Computed values

Calculations on KLi2RbS2 (P4mm) with r²SCAN yield a direction-averaged lattice contribution to the thermal conductivity at 300 K of 2.203 W m⁻¹ K⁻¹, a κ_ph(300 K) perpendicular to the c axis of 2.733 W m⁻¹ K⁻¹, a lattice thermal conductivity in the c direction at 300 K of 1.143 W m⁻¹ K⁻¹ and a κ_l,avg (300 K, no isotope scattering) of 2.222 W m⁻¹ K⁻¹.

With HSE12s+SOC, we obtain for stannite Cu2HgGeS4 (I-42m) a computed band gap of 1.5 eV. Experimentally, Cu2HgGeS4 (high-temperature orthorhombic, Pmn21) has a band gap of 1.6 eV.

Calculations on BiCsLi4RbSb (Pmm2) (under an applied pressure of 2 GPa) with HSE06 yield a distance from Rb to its farthest first-shell neighbor of 3.964 Å and a volumetric strain of -9.781 %.

Calculations on Cu2MgRh (I-4m2) (fixed MgAgCu2 cell) with GGA-PBEsol yield an electronic DOS in a window of about ±0.2 eV centered on the Fermi energy of 0.578 states/eV per atom, an average electron speed at the Fermi level of 4.387 10⁵ m/s, a Drude plasma energy ħω_p averaged over directions of 4.976 eV, an intraband plasma frequency ω_p (E ∥ ab) of 4.841 eV, an ω_p ∥ c of 5.236 eV and a directionally averaged resistivity–mean free path product of 10.20 10⁻¹⁶ Ω m².

Calculations on AgLiSi2Sr (I-4m2) with r²SCAN yield a resistivity ρ at 300 K of 16 micro-ohm cm.

Calculations on Al2GaN3 (Immm) (under an applied pressure of 2 GPa) with PET-OMat-S+D3(BJ) (machine-learned potential) yield a direction-averaged lattice contribution to the thermal conductivity at 300 K of 28.01 W m⁻¹ K⁻¹ and a κ_l,avg (300 K, no isotope scattering) of 28.24 W m⁻¹ K⁻¹.

Calculations on ordered W0.5Mo0.5O3 (R3m) with PET-MAD-S 1.6 (machine-learned potential) (remark: without LO-TO splitting) yield a top zone-centre optical mode of 1032 1/cm.

With LDA, we obtain for ST12 germanium (ε_biax = -1.5% in the (001) plane) an average volume per atom of 20 Å^3/atom. As measured, unstrained Ge (P43212) has a volume of 20.45 Å³/atom (diffraction).